Calculated properties

## Sc2C (P-3m1, trigonal), (0001) in-plane biaxial strain of -2.25%
r2SCAN+rVV10 results
volume per atom: 17.2 Å³ per atom

## WMoRuCo5 (C2, monoclinic), uniaxial [010] strain of -1.6%
HSE results
volume per atom: 11.4 Å³ per atom

## Mn3Fe2Co2 (R3m, rhombohedral), (0001) in-plane biaxial strain of -0.5%
r²SCAN results
volume per atom: 10.1 Å³ per atom

## orthorhombic NiGe
PET-OMAD-S (machine-learned potential) results
volume per atom: 13.1 Å³ per atom
experiment: volume 13.40 Å³/atom (diffraction)

## Mg4In2AsPN8 (Pm, monoclinic)
GGA-PBEsol results
volume per atom: 12.4 Å³ per atom

## CaIn3 (Pm-3m)
GGA-PBEsol results
volume per atom: 24.9 Å³ per atom

## CsRbMgCrH6 (P3m1), spins alternating (10-10) planes
r²SCAN results
volume per atom: 16.8 Å³ per atom

## Ta2VFe3 (R-3m, rhombohedral), parallel spins
DFT-LDA results
remark: doubtful
volume per atom: 12.5 Å³ per atom

## SrCu2O2 (I41/amd, tetragonal)
rigid-ion Morse (force field) results
remark: doubtful: it relaxed to a cell whose proportions differ from the given one's by over 8%
volume per atom: 13.7 Å³ per atom

## SnGe4Se5 (C2/m), +1% uniaxial strain along [100]
r²SCAN results
volume per atom: 23.3 Å³ per atom

## RhAgCu6 (Pmm2, orthorhombic)
HSE results
volume per atom: 13.0 Å³ per atom

## NaCuBi2O2S2 (P-4m2)
r2SCAN+D3(BJ) results
volume per atom: 16.8 Å³ per atom